Computed values

Crystal, Space group, System, measured, Theory, Remark, Result
PdRhIn₂, #225, -, -, PBEsol, -, lowest zone-center optical phonon frequency (negative if imaginary) 105.3 cm-1
rocksalt LiBr, #225, -, volume 20.81 Å³/atom (diffraction), LDA, -, mean atomic volume 18.9 Å3/atom
NaCuSe, Cmcm, at 6 GPa, -, r2SCAN+D3(BJ)-ATM, -, static dielectric constant κ 10.0
SrLaAg2Sb2, P-3m1, -, -, r2SCAN, without LO-TO splitting, highest-frequency Γ mode without LO–TO splitting 165 cm-1
Cu2AgAu, P2/m, on the lattice of Pd2AgAu, -, PBEsol, -, "near-Fermi-level density of states (DOS, window half-width ≈ 0.2 eV) 0.324 states/eV per atom; average Fermi velocity 10.25 10⁵ m/s"
PtPdAgIn, #47, -, -, HSE06, -, E_form -0.49 eV atom⁻¹
In5N3P2, R3m, -, -, HSE06, -, "near-Fermi-level density of states (DOS, window half-width ≈ 0.2 eV) 0.056 states/eV per atom"
Co2AgAl, P3m1, -1% uniaxial strain along [1-100], -, r2SCAN, -, total magnetic moment per atom 0.91 μB per atom